Computed values

* α-sodium iridate: r2SCAN theoretical band-gap energy 0.0 eV [expt.: band gap = 0.34 eV (monoclinic layered honeycomb, single crystal, 130 K, angle-integrated photoemission with in-situ potassium deposition)]
* As₂Ca₄S (#122): HSE06 theoretical band-gap energy 2.4 eV
* Zr3TiO (Pm-3m): r2SCAN+rVV10 theoretical band-gap energy 0.0 eV
* La₂PbTe₄ (#122): G0W0 with spin-orbit coupling theoretical band-gap energy 1.4 eV
* fluorite hafnium oxide: HSE06 theoretical band-gap energy 5.4 eV [expt.: HfO2 (phase not stated): band gap = 5.8 eV (approximate value)]
* Sr₂Te₅ (#63): r2SCAN+rVV10 theoretical band-gap energy 0.0 eV
* Bi₂CdO₆Ti (#146): HSE06 theoretical band-gap energy 3.9 eV
* Mg₂O₈Pb₃ (#186): HSE06 theoretical band-gap energy 2.1 eV
* ordered MoSe₀.₅S₁.₅ (#156): r2SCAN+rVV10 theoretical band-gap energy 0.8 eV [expt.: MoSe0.5S1.5 (alloy, P63/mmc): optical gap = 1.79 eV (1 layer, photoluminescence)]
* Bi₂IO₄Tm (#123): r2SCAN+D4 (remark: 4f levels left out) theoretical band-gap energy 1.9 eV
* InNbO4 (C2/m): HSE06 theoretical band-gap energy 5.1 eV
* NaCaYCdF8 (I-4m2): HSE06 theoretical band-gap energy 7.5 eV
* B₃LiN₆Sr₄ (#229): HSE06 theoretical band-gap energy 3.2 eV
* GeLi₂PbS₄ (#121): HSE06 theoretical band-gap energy 3.0 eV [expt.: band gap = 2.41 eV (tetragonal)]
* columbite titanium dioxide: DD-r2SCANH theoretical band-gap energy 4.3 eV [expt.: TiO2 (Pbcn): band gap = 3.18 eV (powder, nanostructure, valence-loss EELS and UV-VIS diffuse reflectance)]
* chalcopyrite LiInS2 (I-42d): evGW0 theoretical band-gap energy 4.0 eV [expt.: LiInS2 (Pna21): band gap = 3.56 eV (298 K)]
* Mg8Cd15GeS24 (P1): r2SCANh theoretical band-gap energy 1.9 eV
* Gd2W3O12 (C2/c): HSE06 theoretical band-gap energy 5.2 eV
* Cd11Ga(CN2)12 (C2/m): B3LYP theoretical band-gap energy 0.0 eV
* Ba₂CdTe₃ (#62): HSE06 theoretical band-gap energy 2.2 eV
* LiO₃Sc₂ (#12): r2SCAN theoretical band-gap energy 0.0 eV
* K3SiS3 (C2/m): HSE06 theoretical band-gap energy 3.9 eV
* Ca₂HgSe₃ (#9): HSE06 theoretical band-gap energy 2.5 eV
* Al₂HfO₅ (#63): DD-RSH-CAM with spin-orbit coupling theoretical band-gap energy 8.6 eV